Computed values

Task: estimate the DFT-LDA result for NiP [Cmcm].
Answer: atomic volume 11 Å³/atom
As measured, NiP (Pbca) has a volume of 12.72 Å³/atom (diffraction).

Q: What does DFT (PBEsol) give for monoclinic In2BAlN4 [Pm]?
A: The calculated lowest direct bandgap is 0.845 eV.

Q: What does PBE+D3(BJ) give for trigonal TiMo2NbS8 (titanium molybdenum niobium sulfide) [P3m1] (-3% strain along the [1-100] axis, no transverse cell relaxation)?
A: The N(E) within ~0.4 eV of EF is 0.288 states/eV per atom, the E_strain is 10.91 meV atom⁻¹ and the axial stress under uniaxial loading (tensile positive) is -6.356 GPa.

Q: What does DFT (PBE) give for ZnSiN2 [P3m1] (+3% biaxial strain in the (11-20) plane, other dimensions held)?
A: The mean nearest-neighbour (NN) spacing is 1.811 Å, the shortest Zn nearest-neighbour distance is 1.979 Å and the longest Zn bond length in the first coordination shell is 2.250 Å.

Task: estimate the SevenNet-l3i5 (machine-learned potential) result for rhombohedral Hf3Zr3AlGe (hafnium zirconium aluminum germanide) [R-3].
Answer: Hill shear modulus 37.90 GPa, Hill Young's modulus EH 101.8 GPa, elastic stiffness constant C11 153.8 GPa, elastic stiffness constant C12 77.66 GPa, elastic stiffness constant C13 89.69 GPa and elastic stiffness constant C33 146.8 GPa

Task: estimate the DFT (PBEsol) result for CoAu2AgSn4 [P2/m] (+1% uniaxial strain along [010], other dimensions held).
Answer: net magnetization 0.0 μ_B/atom

Task: estimate the DFT (PBEsol) result for inverse spinel CdIn2O4 [Imma] ((001) plane strained biaxially by +1.5%) (remark: doubtful: the gap is so narrow that the bands may be crossed or inverted).
Answer: calculated lowest direct bandgap 0.043 eV

Task: estimate the GFN1-xTB (tight binding) result for tetragonal Si2GeSn [P-4m2].
Answer: atomic volume 25 Å³/atom

Task: estimate the HSE03 result for SbInNi2O6 [R3] (+3% biaxial strain in the (0001) plane, other dimensions held).
Answer: calculated band gap 2.2 eV

Task: estimate the PET-OMat-S (machine-learned potential) result for orthorhombic CrV4TaO12 (chromium vanadium tantalum oxide) [Cmmm].
Answer: atomic volume 11 Å³/atom

Task: estimate the MACE-MPA-0 (machine-learned potential) result for orthorhombic PdPt5GeSi5 [Pmm2].
Answer: elastic stiffness constant C44 64.35 GPa, Poisson's ratio (Voigt–Reuss–Hill average) 0.337, aggregate compressional wave velocity VP 4.659 km s⁻¹, speed of sound (shear waves, polycrystal) 2.310 km s⁻¹ and elastic-constant Debye temperature TD 315.3 K

Q: What does r2SCAN meta-GGA give for rhombohedral YSc3GaN5 (yttrium scandium gallium nitride) [R3m] (using the YSc3InN5 cell parameters) (remark: without LO-TO splitting)?
A: The ω_max(Γ) is 619 1/cm.

Q: What does RPBE give for rhombohedral Nb4VC5 (niobium vanadium carbide) [R-3m] ((11-20) in-plane biaxial strain of +2%, no out-of-plane cell relaxation)?
A: The N(E) within ~0.2 eV of EF is 0.443 states/eV per atom.

Q: What does DFT (PBEsol) give for rhombohedral Co2PF [R-3m] (under an applied pressure of 2 GPa)?
A: The calculated band gap is 0.0 eV.

Q: What does DFT (PBE) give for HgS [P3121] (remark: doubtful)?
A: The N(E) within ~0.4 eV of EF is 0.274 states/eV per atom.

Task: estimate the PBE+SOC result for cubic CsSnCl3.
Answer: bulk modulus B0 23 GPa